DFT results

| formula | symmetry | system | method | calculated energy band gap [eV] | lab value |
|---|---|---|---|---|---|
| HgInAsSe | R3m, No. 160 | +1.12% shear strain between [1-100] and [11-20] | DFT-LDA | 0.00 | - |
| SbGaO2Se | P4mm, No. 99 | +1.5% biaxial strain in the (001) plane, other dimensions held | PBEsol+D3(BJ) | 0.28 | - |
| Sr2Ru4CuSb3 | P-4m2, No. 115 | - | HSE | 0.00 | - |
| Ta2MnCuPt12 | I4/mmm, No. 139 | +0.5% biaxial strain in the (001) plane | r²SCAN | 0.00 | - |
| KPtF3 | Pm-3m, No. 221 | - | HSE | 0.00 | - |
| SrAlGeH | P3m1, No. 156 | - | HSE06@PBE | 1.22 | - |
| C4F6 | R-3m | +3% biaxial strain in the (0001) plane, other dimensions held | HISS | 8.55 | - |
| ordered TaZr0.5Ti0.5Si2 | Pm, No. 6 | - | GGA-PBEsol | 0.00 | - |
| gallium(III) selenide (Ga2Se3) | Pnma, No. 62 | on the lattice of Sb2Se3 | HSE | 1.37 | unstrained Ga2Se3 (phase not stated): band gap 1.9 eV |
| Pt6InAl | P4/mmm | - | SCAN | 0.00 | - |
| LaAu4In3 | P4/mmm, No. 123 | - | WC | 0.00 | - |
| Li3TaO4 | Pmma | - | r²SCAN | 1.36 | Li3TaO4 (alloy, Fm-3m): band gap 4.65 eV |
| Na3Ca3Sb2Bi | P-62m, No. 189 | on the lattice of Na3Sr3Sb2Bi | SCAN+rVV10 | 0.77 | - |
| C2Br3N | Cmc2_1, No. 36 | at 3 GPa | GW (G0W0@HSE06) | 5.46 | - |
| ordered Hg0.8Zn0.2Se0.4Te0.6 | R3m, No. 160 | +3% shear strain between [0001] and [1-100] | HSE | 0.00 | - |
| CrCo2Ge | Fm-3m, No. 225 | -1.5% biaxial strain in the (110) plane | PBEsol+SOC | 0.00 | - |